Computed values

Calculations on triclinic Ba2Se3S in #1 with AFQMC yield a cohesive energy of 4.030 eV/atom.
Calculations on monoclinic bromine monochloride (BrCl) in #8 with AFQMC yield a cohesive energy of 1.391 eV/atom.
Calculations on LiHSe in Ama2 with AFQMC yield a cohesive energy of 2.966 eV/atom.
Calculations on LiHF2 in R-3m with AFQMC yield a cohesive energy of 3.917 eV/atom.
With AFQMC, we obtain for tetragonal RbAgC2 in #123 a cohesive energy of 4.363 eV/atom.
With AFQMC, we obtain for rhombohedral RbKBr2 in #166 a cohesive energy of 3.107 eV/atom.
Calculations on cubic gallium phosphide with AFQMC yield a cohesive energy of 3.766 eV/atom. Measurements on GaP (F-43m) find a cohesive energy of 174 kcal/mol, or 3.77 eV per atom (zincblende).
Calculations on rhombohedral germanium telluride with AFQMC yield a cohesive energy of 3.163 eV/atom. When it is measured, the cohesive energy is 589 kJ/mol (heats of formation).
With AFQMC, we obtain for SrO in P63/mmc (started as P63/mmc) a cohesive energy of 5.104 eV/atom. Measurements on SrO (Fm-3m) find a cohesive energy of 5.18 eV per atom (with the zero-point motion left in, extrapolated to 0 K, from enthalpies of formation and atomisation).
With AFQMC, we obtain for rhombohedral selenium (Se) in #148 a cohesive energy of 2.590 eV/atom. Experimentally, Se (P3121) has a cohesive energy of 54.3 kcal/mol.
With AFQMC, we obtain for monoclinic Si2S3O in #5 a cohesive energy of 4.817 eV/atom.
Calculations on cubic barium telluride (BaTe) in #221 with AFQMC yield a cohesive energy of 4.066 eV/atom. Experiment gives BaTe (Fm-3m) a cohesive energy of 707 kJ/mol (heats of formation).
Calculations on SnCl2 in P21/m with AFQMC yield a cohesive energy of 3.221 eV/atom. Experimentally, SnCl2 (Pnma) has a cohesive energy of 870.6 kJ/mol (atomisation enthalpy at 298 K).
With AFQMC, we obtain for orthorhombic lithium hydroxide (LiOH) in #40 a cohesive energy of 3.938 eV/atom. In the lab, LiOH (P4/nmm) shows a cohesive energy of 266.48 kcal/mol (single crystal, atomization enthalpy at 298.15 K).
With AFQMC, we obtain for wurtzite boron phosphide a cohesive energy of 5.255 eV/atom. As measured, BP (F-43m) has a cohesive energy of 984 kJ/mol (heats of formation).
With AFQMC, we obtain for Be2SeTe in P-4m2 a cohesive energy of 3.741 eV/atom.